Calculated properties

When GaInS2Se (space group #36) (ε_[010] = -0.75%, uniaxial) is calculated with DFT-LDA (remark: without LO-TO splitting), the highest Γ-point phonon frequency is 384 cm-1.
We ran LDA+U on scheelite-type MoSrO4 (remark: without LO-TO splitting) and found that its highest Γ-point phonon frequency is 900 cm-1. In experiments on it, the highest zone-centre phonon is 888 cm⁻¹ (spontaneous Raman).
When the calcium tantalum oxide Ca3Ta2O8 (space group #166) is calculated with HSE06 hybrid DFT (remark: without LO-TO splitting), the highest Γ-point phonon frequency is 933 cm-1.
When AlZnBO4 (space group #82) is calculated with r2SCAN meta-GGA (remark: without LO-TO splitting), the highest Γ-point phonon frequency is 936 cm-1.
We ran PET-MAD-S 1.6 (machine-learned potential) on Mg4Au2In intermetallic (space group #166) (remark: without LO-TO splitting) and found that its highest Γ-point phonon frequency is 277 cm-1.
When AgNiGaAl intermetallic (space group #99) is calculated with DFT (PBEsol) (remark: without LO-TO splitting), the highest Γ-point phonon frequency is 295 cm-1.
When AuGeSb (space group #198) is calculated with PET-OMat-S (machine-learned potential) (remark: without LO-TO splitting), the highest Γ-point phonon frequency is 173 cm-1.
When MoNb6In intermetallic (space group #200) is calculated with DFT (PBEsol) (remark: without LO-TO splitting), the highest Γ-point phonon frequency is 266 cm-1.
We ran DFT (PBEsol) on the scandium sulfide Sc3S2 (space group #166) ([11-20], [0001] shear strain component = +2.25%) (remark: without LO-TO splitting) and found that its highest Γ-point phonon frequency is 351 cm-1.
When the lithium aluminum telluride LiAlTe2 (space group #164) is calculated with DFT (PBEsol) (remark: without LO-TO splitting), the highest Γ-point phonon frequency is 346 cm-1.
We ran PET-OMAD-S (machine-learned potential) on CaIrRuSi2 (space group I-4m2) (remark: without LO-TO splitting) and found that its highest Γ-point phonon frequency is 404 cm-1.
When ordered Ga1.5Al0.5NP (space group #156) (in the Ga3AlN2As2 lattice) is calculated with DFT (PBEsol) (remark: without LO-TO splitting), the highest Γ-point phonon frequency is 555 cm-1.
We ran PET-OMAD-S (machine-learned potential) on Ta9Sn2Pb intermetallic (space group #12) (-1.2% isotropic strain within the (100) plane) (remark: without LO-TO splitting) and found that its highest Γ-point phonon frequency is 210 cm-1.
We ran HSE06 hybrid DFT on chalcopyrite MgSiAs2 (-3% isotropic strain within the (001) plane) (remark: without LO-TO splitting) and found that its highest Γ-point phonon frequency is 408 cm-1.
We ran PET-OMat-S (machine-learned potential) on AlIn2BSb4 (space group #38) (remark: without LO-TO splitting) and found that its highest Γ-point phonon frequency is 461 cm-1.
We ran r2SCAN meta-GGA on the zirconium selenide Zr2Se (space group #164) (remark: without LO-TO splitting) and found that its highest Γ-point phonon frequency is 227 cm-1.